crystal & symmetry & system & theory & remark & result & lab value \\
\hline
Si$_2$H$_2$S$_3$ & P$\bar{4}$2$_1$c & - & DD-r²SCANH & - & offset of the lowest direct gap above the band gap computed with DD-r²SCANH 0.00 eV & - \\
FeVTe$_3$ & P2$_1$/m & - & r²SCAN+rVV10 & - & calculated E$_{gap}$ 0.00 eV & - \\
CaY$_2$BeO$_5$ & Pnma & - & r²SCAN & - & ρ 5.08 g/cm³; energy above the convex hull of competing phases 97 meV/atom; energy of cohesion 6.58 eV/atom & - \\
Hf$_2$ZrN$_4$ & Pnma & - & r²SCAN+rVV10 & - & modulus of elasticity in shear 129 GPa; E 323 GPa & - \\
ZrIrBi & F-43m & - & r²SCAN & - & net magnetization 0.00 Bohr magnetons per atom & - \\
strontium tellurite (SrTeO$_3$) & P2$_1$/c & - & r²SCAN & - & modulus of elasticity in shear 28 GPa; E 71 GPa & - \\
LaAs$_5$O$_9$ & Cm & - & HSE06 & - & calculated E$_{gap}$ 2.78 eV & - \\
beta-gallium oxyhydroxide & - & - & AFQMC on cohesion (with the RPA's size correction) & - & AFQMC atomization energy per atom 4.45 eV/atom; correlation share of E$_{coh}$ 38 % & - \\
HfPdAs & P$\bar{6}$2m & - & r²SCAN & - & volume 16.9 A^3/atom & - \\
Pr3Co3Ga & Cmcm & double counting: fixed, bands: r2scan, kelvin: 600 & r²SCAN+DMFT at 600 K with a fixed double counting & 4f levels left out & proportion of states on the magnetic ions at the poorer edge of the DMFT band gap, defined as 0 if the gap is absent or set by a broad band 0.00 % & - \\
Fe$_6$GeB$_2$ (112) surface & C2/m & - & r²SCAN & - & E$_{surf}$ 2.16 J m-2 & - \\
Li$_5$AlH$_8$ & Cmmm & - & r²SCAN & - & modulus of elasticity in shear 27 GPa; E 63 GPa & - \\
Ti$_6$Ga$_2$N & P4/mmm & - & r²SCAN+DMFT at 600 K with a fixed double counting, paramagnetic & - & DMFT spectral gap in the paramagnetic state 0.0 eV; correlation-induced mass enhancement calculated with DMFT 1.27; γ$_{DMFT}$ per f.u. 30.0 mJ/(mol K²); largest DMFT instantaneous local moment m$_{inst}$ along the spin quantisation axis 1.62 μB; max. long-lived local moment m$_z$ (DMFT, PM phase) 0.27 μB & - \\
tin(IV) fluoride (SnF$_4$) & I4/mmm & - & r²SCAN+rVV10 & - & volume 12.7 A^3/atom & volume 13.01 Å³/atom (diffraction) \\
yttrium sesquichloride (Y$_2$Cl$_3$) & C2/m & - & HSE06 & - & calculated smallest direct band-gap energy E$_g$,dir 1.34 eV; calculated band gap including spin-orbit coupling 1.22 eV & optical gap 1.14 eV (at room temperature, from optical reflectance, on a pressed powder) \\
BaAl(BO3)F2 & P63/m & - & r²SCAN & - & net magnetization 0.00 Bohr magnetons per atom & - \\